Calculated properties

Q: What does G0W0 and the Bethe-Salpeter equation, for the lowest exciton, which may be dark or indirect give for Na2In2GeS6 (space group Cc) (on the r2SCAN+rVV10 structure)?
A: The theoretical optical energy gap is 3.73 eV.
Measurements on Na2In2GeS6 (Cc) find a band gap of 3.17 eV (powder, 298 K, UV-vis diffuse reflectance).

Q: What does r2SCAN+rVV10 with independent particles and HSE06's gap, where absorption reaches 1 per μm give for rhombohedral RbTbSe$_2$ (space group R$\bar{3}$m) (r2SCAN+rVV10 optimized structure) (remark: by direct transitions alone, 0.81 eV above the indirect gap; 4f levels left out)?
A: The theoretical optical energy gap is 3.50 eV.

Task: estimate the G0W0 and the Bethe-Salpeter equation, for the lowest exciton, which may be dark or indirect result for triclinic strontium lithium nitridoaluminate (space group P$\bar{1}$) (r2SCAN-optimized structure) (remark: estimated for the indirect exciton, with the direct one at 4.76 eV).
Answer: theoretical optical energy gap 4.43 eV
Measurements on LiSrAl3N4 (P-1) find an optical gap of 4.7 eV.

Q: What does G0W0 and the Bethe-Salpeter equation, for the lowest exciton, which may be dark or indirect give for melilite-type Sr$_2$CdGe$_2$OS$_6$ (r2SCAN-optimized structure)?
A: The theoretical optical energy gap is 4.03 eV.
Experimentally, it has a band gap of 2.95 eV (optical).

Q: What does r2SCAN+U with independent particles and HSE06's gap, where absorption reaches 1 per μm give for spinel zinc cobaltite (DFT+U geometry obtained with the r2SCAN functional) (remark: by direct transitions alone, 0.12 eV above the indirect gap)?
A: The theoretical optical energy gap is 4.07 eV.
In the lab, ZnCo2O4 (Fd-3m) shows an optical gap of 2.26 eV (film, optical transmission).

Q: What does r2SCAN with independent particles and r2SCAN's gap, where absorption reaches 1 per μm give for alpha-calcium fluoride (r2SCAN-optimized structure) (remark: by direct transitions alone, 0.27 eV above the indirect gap)?
A: The theoretical optical energy gap is 8.30 eV.
In the lab, it shows a band gap of 12.0 eV.

Q: What does r2SCAN+rVV10 with independent particles and r2SCAN+rVV10's gap, where absorption reaches 1 per μm give for alpha-tin monosulfide (space group Pnma) (r2SCAN+rVV10 optimized structure) (remark: by direct transitions alone, 0.39 eV above the indirect gap)?
A: The theoretical optical energy gap is 1.37 eV.
Experiment gives it a band gap of 1.05 eV (alpha-SnS, orthorhombic Pnma).

Q: What does G0W0 and the Bethe-Salpeter equation, for the lowest exciton, which may be dark or indirect give for wurtzite BeO (space group P63mc) (on the r2SCAN structure)?
A: The theoretical optical energy gap is 10.47 eV.
Measurements on BeO (P63mc) find a band gap of 10.6 eV (wurtzite).

Task: estimate the r2SCAN with independent particles and HSE06's gap, where absorption reaches 1 per μm result for BaCu2GeS4 (space group P3121) (on the r2SCAN structure).
Answer: theoretical optical energy gap 2.43 eV
As measured, it has a band gap of 2.49 eV (UV-vis diffuse reflectance).

Task: estimate the r2SCAN+rVV10 with independent particles and HSE06's gap, where absorption reaches 1 per μm result for NaSb (space group P21/c) (on the r2SCAN+rVV10 structure) (remark: by direct transitions alone, 0.24 eV above the indirect gap).
Answer: theoretical optical energy gap 1.14 eV
Experiment gives NaSb (P21/c) a band gap of 0.8 eV (monoclinic, approximate).

Task: estimate the r2SCAN with independent particles and HSE06's gap, where absorption reaches 1 per μm result for monoclinic copper germanium sulfide (r2SCAN-optimized structure).
Answer: theoretical optical energy gap 1.24 eV
Measurements on Cu2GeS3 (Cc) find a band gap of 1.65 eV (powder, 295 K, quantum-efficiency edge).

Task: estimate the G0W0 and the Bethe-Salpeter equation, for the lowest exciton, which may be dark or indirect result for monoclinic Tl$_2$BiP$_2$S$_7$ (space group C2/c) (r2SCAN+rVV10 optimized structure) (remark: estimated for the indirect exciton, with the direct one at 2.98 eV).
Answer: theoretical optical energy gap 2.89 eV

Task: estimate the r2SCAN+rVV10 with independent particles and HSE06's gap, where absorption reaches 1 per μm result for cubic strontium chloride (r2SCAN+rVV10 optimized structure) (remark: by direct transitions alone, 0.50 eV above the indirect gap).
Answer: theoretical optical energy gap 7.17 eV
In the lab, SrCl2 (Fm-3m) shows a band gap of 7.5 eV (Cl K and L2).

Task: estimate the r2SCAN+rVV10 with independent particles and HSE06's gap, where absorption reaches 1 per μm result for carlinite (thallium(I) sulfide) (r2SCAN+rVV10 optimized structure) (remark: by direct transitions alone, 0.20 eV above the indirect gap).
Answer: theoretical optical energy gap 1.55 eV
As measured, it has a band gap of 1.12 eV (anti-CdI2-type superstructure, optical absorption).